First-principles data

YMo<sub>2</sub>N<sub>3</sub> (I-4m2, tetragonal) was studied in r²SCAN, where its volume equals 13.2 Å³/atom.
Within r²SCAN, W<sub>3</sub>B (R-3c, rhombohedral) is found to have a net moment of 0.00 μB/atom.
Within revTPSS, Fe<sub>4</sub>Co<sub>9</sub>Be<sub>3</sub> (P4/mmm, tetragonal) is found to have an energy of formation of -0.12 eV/atom.
Within r²SCAN+rVV10, Ag<sub>2</sub>CoGe<sub>2</sub>Te<sub>5</sub> (P2<sub>1</sub>/c, monoclinic) is found to have a density of 7.10 g/cm³, an energy above competing phases of 54 meV/atom, a cohesive energy of 3.25 eV/atom and a states at Fermi level of 0.08 per eV per atom.
the MoMn<sub>2</sub>B<sub>4</sub> (101) surface (Immm, orthorhombic) was studied in r²SCAN, where its surface energy equals 2.15 J/m2.
Within r²SCAN, Ca<sub>3</sub>NbO<sub>5</sub> (P6<sub>3</sub>/mmc, hexagonal) is found to have a volume of 14.2 Å³/atom.
Ti4Fe3Cu (Im-3m) was studied in r²SCAN, where its calculated band gap equals 0.00 eV.
CrRhSn2 (Amm2) was studied in r²SCAN, where its largest atomic moment equals 3.18 μB, its magnetisation equals 0.00 T, its size of the spin polarisation at Fermi level equals 0.00 % and its lead of parallel spins over the best other order equals -167 meV per magnetic atom.
Within r²SCAN+DMFT at 300 K with a fixed double counting, paramagnetic, HfMnB4 (Pbam) (double counting: fixed, bands: r2scan, kelvin: 300) is found to have a paramagnet's gap by DMFT of 0.0 eV, a mass enhancement by DMFT of 1.25, an electronic heat capacity coefficient γ by DMFT, per formula unit of 4.5 mJ/(mol K²), a paramagnet's largest lasting local moment along one axis by DMFT of 0.10 μB and a largest instantaneous local moment along one axis by DMFT of 1.79 μB.
Within r²SCAN+U+rVV10, molybdenum(II) bromide (P2<sub>1</sub>/c, monoclinic) is found to have a density of 4.75 g/cm³ and an energy above competing phases of 204 meV/atom. As measured, MoBr2 (Cmce) has a density of 4.88 g/cm³ (290.65 K).
The (001) surface of KBaHgSb (P4/nmm) was studied in r²SCAN, where its surface energy equals 0.37 J/m2.
Be2As2O7 (P-1) was studied in r²SCAN, where its volume equals 8.7 Å³/atom.
V<sub>3</sub>Mn<sub>2</sub>Fe (Pm, monoclinic) was studied in r²SCAN, where its density equals 6.95 g/cm³, its energy above competing phases equals 182 meV/atom, its cohesive energy equals 4.19 eV/atom and its states at Fermi level equals 0.87 per eV per atom.
Within r²SCAN, WFe<sub>5</sub>P<sub>3</sub> (Amm2, orthorhombic) is found to have a net moment of 1.35 μB/atom.
Within r²SCAN, WMnCo<sub>2</sub> (Fm-3m, cubic) is found to have a density of 11.69 g/cm³, an energy above competing phases of 42 meV/atom, a cohesive energy of 5.23 eV/atom and a states at Fermi level of 0.27 per eV per atom.
Within HSE06+D3, PdTe<sub>15</sub>O<sub>31</sub> (P1, triclinic) is found to have a volume of 14.3 Å³/atom.
NiSiO<sub>4</sub> (Cmcm, orthorhombic) was studied in r²SCAN+U, where its density equals 4.25 g/cm³, its energy above competing phases equals 333 meV/atom and its states at Fermi level equals 0.32 per eV per atom.
LaRu (P63/mmc) was studied in r²SCAN, where its density equals 7.82 g/cm³, its cohesive energy equals 5.36 eV/atom and its states at Fermi level equals 0.465 per eV per atom.
Within HSE06+D3, CdZn4Te5 (R3m) is found to have an energy of formation of -0.51 eV/atom.
Within r²SCAN+U+rVV10, Fe2O(SO4)2 (C2/m) is found to have a density of 3.56 g/cm³ and an energy above competing phases of 0 meV/atom.
Fe<sub>4</sub>GaS<sub>8</sub> (F-43m, cubic) was studied in GGA-PBEsol, where its shear modulus equals 43 GPa and its Young's modulus equals 112 GPa.
monoclinic perovskite bismuth manganite (C2/c, monoclinic) was studied in r²SCAN+U fit to orders, Monte Carlo, where its Curie temperature by the fit to orders equals 271 K. In the lab, BiMnO3 (C2/c) shows a Curie temperature of 100 K (roughly, by magnetometry, on a single crystal).
Cs<sub>8</sub>Pb<sub>3</sub>Sn<sub>2</sub>S<sub>4</sub> (P1, triclinic) was studied in HSE, where its calculated least direct gap equals 1.42 eV.
Within r²SCAN, ScTh<sub>3</sub>P<sub>2</sub>O<sub>3</sub>N (P2<sub>1</sub>/m, monoclinic) is found to have a bulk modulus of 140 GPa.